Within r2SCAN+rVV10, CuMo3Se4 [P-1] is found to have a formation energy of -0.5 eV/atom.
La3O4 [P-3m1] was studied in PBEsol, where its net magnetic moment μ equals 0.0 μ_B/atom.
Within HSE06, LiMgBi [P63mc] is found to have a calculated smallest direct gap of 0.67 eV. In the lab, LiMgBi (antifluorite type, F-43m) shows a band gap of 0.4 eV.
Ca3Lu2Hf3O12 [P1] was studied in r2SCAN, where its formation energy equals -3.7 eV/atom.
Within r2SCAN, BaRu2O5Cl2 [C2] is found to have a maximal altermagnetic spin-splitting energy of 0.30 eV, an average altermagnetic (AM) splitting of opposite-spin bands of 0.060 eV and an energy of the lowest non-altermagnetic order relative to the lowest altermagnetic order of 0.6 meV per magnetic atom.
Within r2SCAN, Rb2Fe3S4 [Ibam] is found to have a formation energy of -0.9 eV/atom.
Within r2SCAN+rVV10, Na2LiSb [F-43m] is found to have a formation energy of -0.6 eV/atom.
Within r2SCAN, KZn(BH4)3 [R3] is found to have a formation energy of -0.2 eV/atom.
Within r2SCAN+rVV10, CsCdBr3 (caesium cadmium bromide) [P63/mmc] is found to have a volume per atom of 34 Å^3/atom. In the lab, CsCdBr3 (P63mc) shows a volume of 34.87 Å³/atom (293 K, diffraction).
ordered SiSe0.5S1.5 [P21] was studied in r2SCANh, where its formation energy equals -0.7 eV/atom.
Rb2NaIrF6 [Fm-3m] was studied in r2SCAN, where its ρ_calc equals 5.40 g/cm³, its ΔE vs. competing phases equals -28 meV per atom and its E_coh equals 4.05 eV/atom.
Within r2SCAN, TlFeS2 [C2/m] is found to have a ρ_calc of 5.49 g/cm³, a ΔE vs. competing phases of -47 meV per atom and an E_coh of 3.74 eV/atom. As measured, TlFeS2 (raguinite) has a density of 6.4 g/cm³ (measured specific gravity).